Calculated properties

1. spinel LiTi2O4: optB88-vdW spin moment of Ti 0.00 μB
2. half-Heusler titanium cobalt antimonide in F-43m, no. 216: PBE+D3 spin moment of Ti 0.00 μB, spin moment of Co 0.00 μB
3. orthorhombic titanium(III) oxide chloride (TiOCl) in Pmmn, no. 59: r2SCAN+U+rVV10 spin moment of Ti 0.68 μB
4. Ti4O7 in P-1: LAK spin moment of Ti 0.41 μB
5. orthorhombic YTiO3: revPBE+D3 spin moment of Ti 0.63 μB [experiment: ordered moment = 0.753 μB (for Ti, 2 K, neutron powder diffraction)]
6. TiCoSn in F-43m: BLYP spin moment of Ti 0.24 μB, spin moment of Co 0.36 μB
7. orthorhombic titanium(III) oxybromide (TiOBr) in Pmmn, no. 59: r2SCAN spin moment of Ti 0.66 μB
8. cubic Pd2TiIn in Fm-3m, no. 225: r2SCAN+rVV10 spin moment of Ti 0.00 μB